DFT results

- SnSi₂ (P3m1): LDA density 4.018 g/cm³, mean distance to the nearest neighbour 2.445 Å, lattice constant a 4.080 Å, lattice constant c 20.06 Å, mean distance from the Sn site to its 4 nearest neighbours 2.544 Å
- Ga₃AlN₃Sb (P3m1), cell parameters taken from Ga₃AlN₃As: GGA-PBE density of states within about 0.2 eV of the Fermi level 0.365 states/eV per atom
- ordered PbZr₀.₅Ti₀.₅O₃ (Amm2): r²SCAN computed band gap 2.7 eV
- SrPbTi₂O₆ (P4/mmm), under biaxial strain of -0.75% in the (001) plane: GGA-PBE (remark: doubtful) hole mass (harmonic mean over directions) 1.467 m_e
- strontium peroxide (SrO₂) (I4/mmm): rSCAN computed smallest direct gap 3.522 eV
- VSnSe₄ (P2/m): LDA net moment 0.0 μB per atom
- Na₃HF₂ (C2/m): GGA-PBE lattice constant a 10.60 Å, lattice constant b 4.728 Å, lattice constant c 6.697 Å, density 2.254 g/cm³, mean distance to the nearest neighbour 2.349 Å, β of the conventional cell 108.5 °
- LAO (LaAlO₃) (I4/mcm): LDA (remark: doubtful: it includes the strain energy of another functional's geometry) energy relative to the R-3c structure -0.19 meV/atom
- W₂CrMoO₁₂ (Imm2), external pressure of 4 GPa: PET-MAD-S 1.6 (machine-learned potential) volume 13 Å³ per atom
- GeBi2Se2Te2, sheet: RPBE computed band gap 0.2 eV
- cubic calcium tin oxide: GGA-PBE bulk modulus 150 GPa [experimental value: CaSnO3 (Pnma): bulk modulus = 167.2 GPa (powder, ultrasonic interferometry)]
- Cd₃MnTe₄ (Pmm2), under biaxial strain of +4.5% in the (001) plane: r²SCAN net moment 0.0 μB per atom
- YTlOSe (Pmm2): GGA-PBEsol computed smallest direct gap 1.175 eV
- Fe₂PtNi (Pmmm): GGA-PBEsol volume 12 Å³ per atom
- ilmenite-type manganese metastannate, -2.25% biaxial (0001) strain at constant perpendicular cell length: r²SCAN mean distance to the nearest neighbour 2.032 Å, shortest distance from Mn to its first shell of neighbours 2.080 Å, longest distance from Mn to its first shell of neighbours 2.274 Å
- GaAlO3 (P21): GGA-PBEsol volume 14 Å³ per atom
- bcc Fe (Im-3m): GGA-PBE density of states within about 0.2 eV of the Fermi level 0.969 states/eV per atom, mean Fermi velocity 3.948 10⁵ m/s, spin polarisation near the Fermi level 45.91 %, shear modulus (Hill average) 82.26 GPa, Young's modulus (Hill average) 215.3 GPa, elastic constant C11 272.9 GPa [experimental value: shear modulus = 83 GPa (bcc), Young's modulus = 211.9 GPa (single crystal, resonant ultrasound at room temperature), C11 = 230 GPa (single crystal, 300 K)]
- CdHgZnTe₃ (P3m1), under biaxial strain of -3.6% in the (0001) plane: r²SCAN (remark: without LO-TO splitting) top optical phonon 184 cm⁻¹
- NbMoAs₄ (Cm): SCAN density of states within about 0.2 eV of the Fermi level 0.470 states/eV per atom
- ordered Pd₂Ge₀.₅Si₀.₅ (C2/m): GGA-PBE volume 16 Å³ per atom
- ThCu2 (P6/mmm): r²SCAN energy of formation -0.2 eV per atom
- ordered Zr₀.₅Ti₀.₅Si (Pmc2₁): GGA-PBEsol lattice constant a 3.700 Å, lattice constant b 5.137 Å, lattice constant c 6.736 Å, density 5.065 g/cm³, mean distance to the nearest neighbour 2.528 Å
- ordered In₀.₂₅Ga₀.₇₅Se₀.₆₂₅S₀.₃₇₅ (P3m1), under biaxial strain of -1.5% in the (0001) plane: PBE+D3(BJ) energy relative to the unstrained cell 4.192 meV/atom, mean in-plane stress, positive in tension -1.742 GPa
- ordered Ga₀.₅Sc₀.₅N (P3m1): GGA-PBEsol lowest optical phonon at the zone centre (negative if imaginary) 145.9 cm⁻¹, mean electronic relative permittivity 6.603, long-wavelength refractive index (mean over directions) 2.570, birefringence (extraordinary less ordinary index) -0.039
- MgCd2ZnTe4 (Cm), +4.5% shear strain between [100] and [010]: LDA hole mass (harmonic mean over directions) 0.209 m_e, energy relative to the unstrained cell 2.483 meV/atom, shear stress 0.558 GPa
- CoPdGeSi (Pm): LDA energy of formation -0.5 eV per atom
- Sn2Ge2SSe3 (Pm): r²SCAN+rVV10 shortest distance from Se to its first shell of neighbours 2.571 Å, longest distance from Se to its first shell of neighbours 2.756 Å
- RuNbO₄ (P2₁/c): GGA-PBEsol net moment 0.0 μB per atom
- TaMoC₂ (P4/mmm), +2% strain applied along the [110] axis: GGA-PBE computed band gap 0.0 eV
- FeCo2NiB4 (Pm), -2% biaxial strain in the (010) plane: LDA volume 7 Å³ per atom
- Ga₂AlPAs₂ (P3m1): PET-OMat-S (machine-learned potential) energy of formation -0.4 eV per atom
- AlBN2 (P3m1): HSE computed smallest direct gap 6.482 eV